{"formula": "Zr5SiN8", "sg": "I-4", "xc": "PBE", "computed band gap [eV]": 1.6}
{"formula": "GeSi7", "sg": "I-42m", "xc": "GW (G0W0@PBE)", "computed band gap [eV]": 1.0}
{"formula": "TiMoN2", "sg": "Pmm2", "xc": "PBEsol", "lowest optical phonon at the zone centre (negative if imaginary) [cm⁻¹]": 259.6}
{"formula": "BiSbSe3", "case": "2D sheet, +1% uniaxial strain along the shortest lattice vector", "xc": "HSE06@PBE", "computed smallest direct gap [eV]": 1.474}
{"formula": "HfTi3N4", "sg": "C2/m", "case": "under biaxial strain of +3% in the (001) plane", "xc": "PET-OMat-S (machine-learned potential)", "energy relative to the unstrained cell [meV/atom]": 26.10, "mean in-plane stress, positive in tension [GPa]": 13.25}
{"formula": "BiFe2AlO6", "sg": "R3", "xc": "MACE-MPA-0 (machine-learned potential)", "shear modulus (Hill average) [GPa]": 60.48, "Young's modulus (Hill average) [GPa]": 160.6, "elastic constant C11 [GPa]": 262.4, "elastic constant C12 [GPa]": 128.7, "elastic constant C13 [GPa]": 99.36, "elastic constant C33 [GPa]": 227.9}
{"formula": "rock-salt YN", "sg": "Fm-3m", "xc": "PET-OMAD-S (machine-learned potential)", "shear modulus (Hill average) [GPa]": 121.2, "Young's modulus (Hill average) [GPa]": 289.1, "elastic constant C11 [GPa]": 329.0, "elastic constant C12 [GPa]": 70.61, "elastic constant C44 [GPa]": 116.2, "Poisson's ratio (Hill average)": 0.193}
{"formula": "Hf2Zr5N7", "sg": "R-3m", "xc": "PBE", "density of states within about 0.4 eV of the Fermi level [states/eV per atom]": 0.329}
{"formula": "rutile SnO2", "sg": "P4_2/mnm", "case": "-0.75% [001] uniaxial strain", "measured": "unstrained SnO2 (cassiterite, P42/mnm): a = 4.738, c = 3.187 Å; unstrained SnO2 (tetragonal, P42/mnm): density 7 g/cm³", "xc": "PBE", "lattice constant a [Å]": 4.845, "lattice constant c [Å]": 3.218, "density [g/cm³]": 6.625, "mean distance to the nearest neighbour [Å]": 2.086, "shortest distance from O to its first shell of neighbours [Å]": 2.086, "longest distance from O to its first shell of neighbours [Å]": 2.099}
{"formula": "PdNiAg2", "sg": "Pmmm", "case": "spins antiparallel between neighbouring (001) planes", "xc": "PBEsol", "largest spin moment on one atom [μB]": 0.322}
{"formula": "FeCoPdCu", "sg": "Pmmm", "case": "under biaxial strain of -3% in the (001) plane", "xc": "PBEsol", "net moment [μB per atom]": 1.2}
{"formula": "InGaTe2", "case": "2D sheet", "xc": "PBE0@PBE", "computed band gap [eV]": 2.7}
{"formula": "CdSiO3", "sg": "C2/m", "case": "ε_biax = -4.5% in the (100) plane, all other strains zero", "xc": "PBE", "mean in-plane stress, positive in tension [GPa]": -17.55}
{"formula": "BO2N", "case": "sheet", "xc": "PBE0@PBE", "computed band gap [eV]": 3.2}
{"formula": "WMoCo3Ru3", "sg": "P-6m2", "case": "pressurized to 20 GPa", "xc": "PBE", "change in volume [%]": -5.922}
{"formula": "La6AlSb", "sg": "P4/mmm", "xc": "PBE", "volume [Å³ per atom]": 31}
{"formula": "A15 Nb3Si", "case": "pressurized to 4 GPa", "xc": "PBEsol", "density of states within about 0.2 eV of the Fermi level [states/eV per atom]": 1.250}
{"formula": "K2PdO2", "sg": "Immm", "xc": "PBEsol", "bulk modulus [GPa]": 57}
{"formula": "CuZn2InS4", "sg": "I-42m", "case": "using the CuZn2GaS4 cell parameters", "xc": "PW91", "computed smallest direct gap [eV]": 1.123}
{"formula": "2H-SiC", "measured": "SiC (3C (zinc blende), F-43m): highest zone-centre phonon 797.5 cm⁻¹ (292 K, FTIR reflectance)", "xc": "LDA", "remark": "without LO-TO splitting", "top optical phonon [cm⁻¹]": 847}
{"formula": "Bi2RuFeO6", "sg": "R3", "case": "uniaxial ε_[0001] = +1.6%, ε_⊥ = 0", "xc": "PBE", "remark": "doubtful", "net moment [μB per atom]": 0.5}
{"formula": "Al8P3As5", "sg": "Pm", "case": "-3.6% uniaxial strain along [001]", "xc": "LDA", "mean electron mass [electron masses]": 0.32}
{"formula": "Sn3P2", "sg": "Pn-3m", "case": "on the lattice of Zn3P2", "xc": "r2SCAN", "remark": "doubtful", "density of states within about 0.2 eV of the Fermi level [states/eV per atom]": 0.339}
{"formula": "RhCo", "sg": "P-6m2", "xc": "PBEsol", "net moment [μB per atom]": 1.2}
{"formula": "NbP", "sg": "F-43m", "xc": "SevenNet-l3i5 (machine-learned potential)", "volume [Å³ per atom]": 21}
{"formula": "normal spinel MnGa2O4", "measured": "ordered moment 3.6 μB (cubic, for Mn, 4.2 K)", "xc": "PBEsol", "remark": "not the ground state", "largest spin moment on one atom [μB]": 4.371}
{"formula": "GeBr4", "sg": "P2_1/c", "case": "under biaxial strain of +4.5% in the (001) plane", "xc": "HSE06@PBE", "computed band gap [eV]": 4.2}
{"formula": "Co2Ni2SiGe", "sg": "P3m1", "xc": "SevenNet-l3i5 (machine-learned potential)", "shear modulus (Hill average) [GPa]": 32.70, "Young's modulus (Hill average) [GPa]": 93.33, "elastic constant C11 [GPa]": 320.1, "elastic constant C12 [GPa]": 236.3, "elastic constant C13 [GPa]": 125.8, "elastic constant C33 [GPa]": 321.2}
{"formula": "NbW2Ge3Si3", "sg": "I4mm", "xc": "optB88-vdW", "density of states within about 0.2 eV of the Fermi level [states/eV per atom]": 0.270}
{"formula": "NaZn2Al2", "sg": "I4/mmm", "xc": "LDA", "density of states within about 0.2 eV of the Fermi level [states/eV per atom]": 0.339}
{"formula": "MnPtS2", "sg": "P-3m1", "xc": "PBE", "remark": "not the ground state", "net moment [μB per atom]": 0.0}
{"formula": "NaBiO3", "sg": "R3c", "case": "started as Cc", "xc": "r2SCAN", "energy relative to the R-3c structure [meV/atom]": -6.98}